Simulation summary

C₂Cl₄F₂ (C2/m, monoclinic)
functional: rev-vdW-DF2
theoretical Eg: 4.7 eV

Bi₃Se₄ (R3̄m, rhombohedral)
functional: rev-vdW-DF2
theoretical Eg: 0.0 eV

AlSiSe₃ (P3̄1m, trigonal)
functional: HSE06 hybrid DFT
theoretical Eg: 2.5 eV

LiNO₃ (R3̄c, rhombohedral)
functional: HSE06 hybrid DFT
theoretical Eg: 5.2 eV

SrCaMgP2 (Cmc21)
functional: HSE06 hybrid DFT
theoretical Eg: 1.8 eV

Nb₂Fe₃Si (P6₃/mmc, hexagonal)
functional: r2SCAN meta-GGA
theoretical Eg: 0.0 eV

CaNi2Al (P63/mmc)
functional: r2SCAN+rVV10
theoretical Eg: 0.0 eV

TiMn₂B₄ (Immm, orthorhombic)
functional: r2SCAN meta-GGA
theoretical Eg: 0.0 eV

RbScO₂ (P6₃/mmc, hexagonal)
functional: HSE06 hybrid DFT
theoretical Eg: 5.1 eV

Th2N2Te (I4/mmm)
functional: GW (G0W0 from HSE06)
theoretical Eg: 2.6 eV

Ac6PtTe5 (C2/m)
functional: HSE06 hybrid DFT
theoretical Eg: 0.0 eV

Sn₄S₅ (I4/m, tetragonal)
functional: HSE06 hybrid DFT
theoretical Eg: 0.0 eV

K2Mn3O7 (P-1)
functional: HSE06 hybrid DFT
theoretical Eg: 3.4 eV

LiCaNiH₆ (F4̄3m, cubic)
functional: r2SCAN meta-GGA
theoretical Eg: 0.0 eV

Cs₃SiF₇ (P4/mbm, tetragonal)
functional: HSE06 hybrid DFT
theoretical Eg: 7.9 eV

AsSe₂ (C2, monoclinic)
functional: HSE06 hybrid DFT
theoretical Eg: 2.0 eV

Li₂Co(CO₃)₂ (Fdd2, orthorhombic)
functional: r2SCAN meta-GGA
theoretical Eg: 2.2 eV

SrMg₂As₂ (P3̄m1, trigonal)
functional: r2SCAN meta-GGA
theoretical Eg: 1.7 eV

LaMnB (P4/nmm, tetragonal)
functional: r2SCAN meta-GGA
theoretical Eg: 0.0 eV

V₂OF₈ (P2/c, monoclinic)
functional: HSE06 hybrid DFT
theoretical Eg: 4.0 eV

Cs₃AuSn₄ (Pmmn, orthorhombic)
functional: r2SCAN meta-GGA
theoretical Eg: 0.9 eV

LiNbO2 (P63/mmc)
functional: HSE06 hybrid DFT
theoretical Eg: 2.4 eV

LiPbCl₃ (Cmcm, orthorhombic)
functional: HSE06 hybrid DFT
theoretical Eg: 4.7 eV

PbNiF₆ (R3̄, rhombohedral)
functional: HSE06 hybrid DFT
theoretical Eg: 2.9 eV

MgAs₂ (I4₁22, tetragonal)
functional: HSE06 hybrid DFT
theoretical Eg: 1.5 eV

LaNb₇O₁₂ (P2₁/c, monoclinic)
functional: r2SCAN meta-GGA
theoretical Eg: 0.6 eV

Sr₂YTaO₆ (I4/m, tetragonal)
functional: G0W0 with spin-orbit coupling
theoretical Eg: 6.0 eV
lab value: Sr2YTaO6 (P21/c): optical gap 4.7 eV (at room temperature, from the onset of optical absorption)

V₉O₂₂ (P2₁/m, monoclinic)
functional: r2SCAN meta-GGA
theoretical Eg: 0.0 eV

Sr2Cu(OH)6 (P21/c)
functional: HSE06 hybrid DFT
theoretical Eg: 4.4 eV

CuZn2GaTe4 (I-42m)
functional: HSE06 hybrid DFT
theoretical Eg: 1.7 eV

BaAl₂O(BO₃)₂ (R32, rhombohedral)
functional: r2SCAN meta-GGA
theoretical Eg: 5.3 eV
lab value: optical gap 6.19 eV

Cd₂PtO₄ (Pbam, orthorhombic)
functional: GW (G0W0 from r2SCAN)
theoretical Eg: 1.9 eV